Computed values

Crystal	Space group	Case	Functional	Remark	Result	experiment
Ni<sub>2</sub>SiAs	Pmn2<sub>1</sub>	-	MACE-MPA-0 (machine-learned potential)	-	polycrystalline shear modulus in the Voigt-Reuss-Hill approximation 57.93 GPa; Hill Young's modulus E<sub>H</sub> 154.0 GPa	-
PtBi2	P31m	-1.2% biaxial strain in the (0001) plane	DFT (PBE)	-	cell volume per atom 27 Å³ per atom	unstrained PtBi2 (Pa-3): volume 25.09 Å³/atom (diffraction)
ordered Hf<sub>0.25</sub>Zr<sub>0.75</sub>C	Pm-3m	-1% uniaxial strain parallel to [111]	DFT (r2SCAN)	-	a-axis lattice constant 4.684 Å; density 8.083 g/cm³; average nearest-neighbor distance 2.342 Å; minimum distance from Hf to its nearest neighbors 2.342 Å; maximum distance from Hf to its first-shell neighbors 2.342 Å; strain averaged over the two transverse directions 0.212 %	-
Ruddlesden-Popper barium orthostannate	-	(001)-plane biaxial strain: -3.6%	CHGNet 0.3.0+D3(BJ) (machine-learned potential)	-	cell volume per atom 16 Å³ per atom	unstrained Ba2SnO4 (I4/mmm): volume 16.17 Å³/atom (diffraction)
α-quartz SiO2	P3221	-0.8% biaxial strain in the (0001) plane	Vashishta (force field)	-	E(ε) − E(0) 0.375 meV atom⁻¹; average in-plane stress (tensile positive) -0.607 GPa	-
ordered BaZr<sub>0.5</sub>Ti<sub>0.5</sub>O<sub>3</sub>	Fm-3m	-	DFT (LDA)	-	theoretical E<sub>g</sub>^dir 2.299 eV	-
CoPdGa	Pnma	-	DFT (PBE)	-	net magnetization 0.0 μB per atom	-
ordered SnS<sub>0.25</sub>Se<sub>0.75</sub>	Cm	-	hybrid DFT (HSE06)	doubtful: it includes the strain energy of another functional's geometry	energy relative to the ordered Pm structure -1.344 meV atom⁻¹	-
rhombohedral antimony	R-3m	(0001)-plane biaxial strain: -1.2%	DFT (PBEsol)	doubtful: the k-mesh, or the interpolation on it, may be too coarse	electronic density of states near the Fermi level (within about 0.2 eV) 0.122 states/eV per atom	-
Co3PdMn2	P3m1	-	RPBE	-	net magnetization 0.9 μB per atom	-
rocksalt lithium hydride	-	+1.6% uniaxial strain parallel to [111]	PBEsol+D3(BJ)	without LO-TO splitting	top zone-centre optical mode 687 cm⁻¹	unstrained LiH (Fm-3m): highest zone-centre phonon 592.4 cm⁻¹
Co<sub>10</sub>LaNd	Pmmm	(100)-plane biaxial strain: -1%	DFT (PBE)	-	maximum distance from La to its first-shell neighbors 3.201 Å; strain perpendicular to the (100) plane 1.150 %	-
CuGaO2	Cmc21	at 2.5 GPa	DFT (PBE)	doubtful	electronic density of states near the Fermi level (within about 0.2 eV) 0.101 states/eV per atom	-
Ni<sub>3</sub>PtFe<sub>2</sub>Mn<sub>2</sub>	Amm2	-	DFT (PBEsol)	-	a-axis lattice constant 2.630 Å; cell parameter along the b axis 13.96 Å; c-axis lattice parameter 5.160 Å; density 10.39 g/cm³; average nearest-neighbor distance 2.495 Å; minimum distance from Mn to its nearest neighbors 2.486 Å	-
Ga<sub>2</sub>ZnRuSc<sub>4</sub>	R-3m	-	MS2	doubtful: it includes the strain energy of another functional's geometry	E<sub>form</sub> -0.6 eV atom⁻¹	-
MoWAl	Imm2	at p = 4 GPa	DFT (PBE)	-	maximum distance from Mo to its first-shell neighbors 2.881 Å; volumetric strain -1.778 %	-
V<sub>2</sub>Ti<sub>2</sub>WC<sub>5</sub>	R3m	(0001)-plane biaxial strain: +2.4%	DFT (PBEsol)	-	electronic density of states near the Fermi level (within about 0.2 eV) 0.376 states/eV per atom	-
wurtzite aluminum phosphide	-	-	GW (G0W0@PBE)	-	theoretical energy gap 2.8 eV	AlP (F-43m): band gap 2.5 eV (4 K, excitonic edge of the indirect gap)
LuAl3O6	R3	+2.25% biaxial strain in the (11-20) plane	HSE06@PBE	-	theoretical E<sub>g</sub>^dir 6.573 eV	-
Au2Ag3Zn3	P4mm	-	DFT (LDA)	doubtful	electronic density of states near the Fermi level (within about 0.2 eV) 0.260 states/eV per atom	-
ordered W<sub>0.5</sub>Mo<sub>0.5</sub>SSe	P-6m2	(0001) biaxial strain, ε<sub>∥</sub> = +3.6%, ε<sub>⊥</sub> = 0	PBE+D3(BJ)	-	lowest optical-branch frequency at the BZ center (negative for an imaginary mode) 26.86 cm⁻¹	-
zinc metasilicate	R3c	-	rigid-ion Morse (force field)	-	lowest optical-branch frequency at the BZ center (negative for an imaginary mode) 169.2 cm⁻¹	-
wurtzite aluminum antimonide	P6<sub>3</sub>mc	starting prototype: wurtzite	DFT (LDA)	doubtful: it includes the strain energy of another functional's geometry	energy relative to the rock-salt phase -139.1 meV atom⁻¹	-
alpha-titanium aluminum carbide 312	-	-	DFT (PBE)	-	a-axis lattice constant 3.079 Å; c-axis lattice parameter 18.66 Å; density 4.218 g/cm³; average nearest-neighbor distance 2.235 Å; minimum distance from C to its nearest neighbors 2.077 Å; maximum distance from C to its first-shell neighbors 2.199 Å	a = 3.075 Å (312 MAX phase), density 4.24 g/cm³ (ceramic)